Calculated properties

formula & space group & case & method & remark & result & measured \\
\hline
MnRhTeO6 & #163 & - & r2SCAN+U & - & EFG asymmetry parameter η at the Mn site 0.00 & - \\
BaPtAl & Pnma & - & r2SCAN & - & electric field gradient (EFG) Vzz at platinum nuclei 9.06 ×10²¹ V/m²; EFG asymmetry parameter η at the Pt site 0.21 & - \\
GaAl3Sb4 & #215 & point defect H(i) & DD-RSH-CAM & - & charge-state transition level (+/-) referenced to the VBM 0.62 eV; charge-state transition level (+/-) under the CBM 0.61 eV & - \\
Cu2ZnGeSe4 (copper zinc germanium selenide) & #82 & single point on the r2SCAN geometry & G0W0 from r2SCAN & - & calculated direct gap Eg^dir 0.91 eV & band gap = 1.38 eV (powder, diffuse reflectance) \\
GaP1−xSbx (x = 0.6875)–InP heterointerface on a (001) InP substrate & - & - & HSE06 + SOC & - & conduction band offset (second layer relative to the first layer) -0.423 eV; calculated band gap Eg of the first layer 0.926 eV & - \\
tetragonal CaO2 (001)/cubic ZnS (100) interface & - & - & r2SCAN+rVV10 with HSE06 band edges & this method missed its lab check & conduction band offset (film relative to the substrate) 0.24 eV & - \\
rhombohedral perovskite lanthanum aluminate & - & (Sr(La)–V(Al)) defect complex & HSE06 & the host may rearrange around Sr_La–v_Al(0); a level of Sr_La–v_Al may be missing & charge-state transition level (0/4-) referenced to the VBM 1.35 eV; charge-state transition level (0/4-) under the CBM 4.11 eV & - \\
Y2CoNi & P21/m & - & r2SCAN + SOC & - & MAE per unit volume 0.26 MJ/m³; magnetic anisotropy energy (MAE) 0.13 meV per magnetic atom & - \\